DFT results

Calculations on Co2Si in Pnma, #62 with RPBE yield a lattice parameter a of 4.933 angstrom, a unit cell dimension b of 3.742 angstrom and a lattice parameter c of 7.081 angstrom. Measurements on it find a = 4.918, b = 3.738, c = 7.109 Å (diffraction, on the paper's own axes).
With HSE06+D3, we obtain for smithsonite (ZnCO3) a lattice parameter a of 4.643 angstrom and a lattice parameter c of 14.951 angstrom. When ZnCO3 (R-3c) is measured, a = 4.653, c = 15.026 Å (smithsonite).
With vdW-DF-cx, we obtain for hcp Cd in P63/mmc, #194 a lattice parameter a of 2.950 angstrom and a lattice parameter c of 5.613 angstrom. Experimentally, it has a = 2.979, c = 5.618 Å (HCP).
Calculations on zincblende CdS with LDA yield a lattice parameter a of 5.758 angstrom. When CdS (F-43m) is measured, a = 5.82 Å (zincblende, synthetic).
With r²SCANh, we obtain for In2Te3 in Imm2, #44 a lattice parameter a of 4.408 angstrom, a unit cell dimension b of 13.309 angstrom and a lattice parameter c of 6.329 angstrom.
Calculations on RhSi in P21/c with PBEsol yield a lattice parameter a of 4.573 angstrom, a unit cell dimension b of 4.571 angstrom, a lattice parameter c of 5.533 angstrom and a β of 116.11 degrees. In experiments on it, a = 4.589, b = 4.573, c = 5.524 Å (powder, on the paper's own axes).
With vdW-DF-cx, we obtain for trigonal Li2ZrF6 a lattice parameter a of 5.011 angstrom and a lattice parameter c of 4.667 angstrom. In the lab, Li2ZrF6 (P-31m) shows a = 4.98, c = 4.66 Å (diffraction).
Calculations on ZnAs2 in P21/c, #14 with BEEF-vdW yield a lattice parameter a of 9.462 angstrom, a unit cell dimension b of 7.846 angstrom, a lattice parameter c of 8.201 angstrom and a β of 102.52 degrees. Experimentally, ZnAs2 (P21/c) has a = 9.287, b = 7.691, c = 8.01 Å (X-ray diffraction, on the paper's own axes).
With RPBE, we obtain for LuNi in Pnma, #62 a lattice parameter a of 7.044 angstrom, a unit cell dimension b of 4.102 angstrom and a lattice parameter c of 5.419 angstrom.
Calculations on jeppeite (K2Ti6O13) with RPBE yield a lattice parameter a of 16.037 angstrom, a unit cell dimension b of 3.843 angstrom, a lattice parameter c of 9.336 angstrom and a β of 100.88 degrees.
Calculations on PrScO3 in Pnma with r²SCAN+rVV10 yield a lattice parameter a of 5.795 angstrom, a unit cell dimension b of 8.029 angstrom and a lattice parameter c of 5.605 angstrom. When it is measured, a = 5.78, b = 8.024, c = 5.607 Å (orthorhombic perovskite, Pnma setting, powder X-ray diffraction, on the paper's own axes).
With HSE06+D3, we obtain for BiCuOSe in P4/nmm, #129 a lattice parameter a of 3.866 angstrom and a lattice parameter c of 8.772 angstrom. When BiCuOSe (P4/nmm) is measured, a = 3.929, c = 8.929 Å (powder XRD).